DFT results

Calculations on Li4Cl3Br [Pm-3m] (-1.2% biaxial strain in the (001) plane) with DFT-PBEsol yield a volume per atom of 16.9 Å3/atom.

With DFT-r2SCAN, we obtain for AuAg2TeSe3Br [Cm, #8] a volume per atom of 28.1 Å3/atom.

Calculations on CaBaSeS [P1, #1] with N12-SX yield a volume per atom of 29.4 Å3/atom.

With DFT-PBEsol, we obtain for WYN3 [R3c, #161] (at 5 GPa) a volume per atom of 11.7 Å3/atom.

With DFT-r2SCAN, we obtain for selenium trioxide [P6_322, #182] a volume per atom of 9.2 Å3/atom. Experimentally, SeO3 (P-421c) has a volume of 15.32 Å³/atom (diffraction).

With DFT-r2SCAN, we obtain for Zn4CdSeTe4 [R3m, #160] (biaxially strained by +1.2% in the (10-10) plane) a volume per atom of 29.0 Å3/atom.

Calculations on PbHgCs2S4 [C2, #5] with DFT (LDA) yield a volume per atom of 30.5 Å3/atom.

Calculations on Ru2GeZn [P4/mmm, #123] with DFT (LDA) yield a volume per atom of 13.1 Å3/atom.

Calculations on SrBaNBr [R3m, #160] with DFT (LDA) yield a volume per atom of 24.8 Å3/atom.

With DFT-PBEsol, we obtain for rhombohedral lanthanum aluminate [R-3c, #167] (biaxially strained by -3% in the (0001) plane) a volume per atom of 10.3 Å3/atom. Measurements on unstrained LaAlO3 (R-3c) find a volume of 11.05 Å³/atom (diffraction).

With r2SCAN+D3(BJ), we obtain for silicon monotelluride [Cmc2_1, #36] a volume per atom of 28.7 Å3/atom.

With r2SCAN+SOC, we obtain for LaBa2S3 [P-3m1, #164] a volume per atom of 30.0 Å3/atom.

Calculations on Ba2FeAg [R3m] with MACE-MPA-0 (machine-learned potential) yield a volume per atom of 40.1 Å3/atom.

Calculations on GaNaFr2F6 [Fm-3m, #225] with DFT-PBEsol yield a volume per atom of 17.0 Å3/atom.

Calculations on In5Al3Pd4 [P-43m, #215] with DFT (LDA) yield a volume per atom of 19.2 Å3/atom.

With DFT-HSE06, we obtain for Sr3CaH8 [I4/mmm] a volume per atom of 15.8 Å3/atom.

Calculations on Pt4MoCr [P4/mmm, #123] with DFT-PBEsol yield a volume per atom of 14.3 Å3/atom.

With vdW-DF3-opt1, we obtain for SnVHfS6 [R3, #146] a volume per atom of 20.7 Å3/atom.

Calculations on Al2YGe2 [P-3m1, #164] with vdW-DF2 yield a volume per atom of 22.6 Å3/atom. Experiment gives Al2YGe2 (P-3m1) a volume of 20.52 Å³/atom (diffraction).

Calculations on Hg3Cd3Se2Te4 [Cm, #8] (-1.2% uniaxial strain parallel to [010]) with DFT-PBEsol yield a volume per atom of 32.1 Å3/atom.

With DFT-r2SCAN, we obtain for Mo2W [P4/nmm, #129] a volume per atom of 15.7 Å3/atom.

Calculations on HfTiPb2O6 [P4mm, #99] with PBEsol+U yield a volume per atom of 13.2 Å3/atom.

With HISS+SOC, we obtain for GaLa4PS2 [P2/m, #10] a volume per atom of 27.5 Å3/atom.

Calculations on ZnO [P42/mmc] with LDA+U yield a volume per atom of 11.5 Å3/atom. In experiments on ZnO (P63mc), the volume is 11.90 Å³/atom (293 K, diffraction).

With DFT-PBEsol, we obtain for Ga7P4As3 [R3m] a volume per atom of 21.2 Å3/atom.

Calculations on ZnMgSe2 [R3m, #160] (biaxially strained by -1.2% in the (0001) plane) with DFT-PBEsol yield a volume per atom of 23.8 Å3/atom.

With DFT-r2SCAN, we obtain for SnMg2GeAs4 [I-4, #82] a volume per atom of 26.1 Å3/atom.

With rigid-ion Morse (force field), we obtain for BaCaSnO4 [Cmcm] a volume per atom of 15.1 Å3/atom.

With r2SCAN+D3(BJ), we obtain for HgCd2MgTe4 [P-42m, #111] (at 3 GPa) a volume per atom of 32.2 Å3/atom.

Calculations on CaAlGa3O7 [P1] (+2% uniaxial strain along [010]) with DFT-r2SCAN yield a volume per atom of 13.3 Å3/atom.

With DFT-HSE06, we obtain for calcium triphosphide [C2/m, #12] a volume per atom of 20.4 Å3/atom.

Calculations on AuK5P2 [R-3m, #166] with DFT-PBEsol yield a volume per atom of 29.4 Å3/atom. In experiments on AuK5P2 (P63/mmc), the volume is 32.18 Å³/atom (diffraction).